Calculated properties

indium(III) sulfide (Cc), uniaxial [010] strain of -3% by r2SCAN => cell volume per atom 26.3 Å^3/atom [measured: unstrained In2S3 (R-3c): volume 21.83 Å³/atom (diffraction)]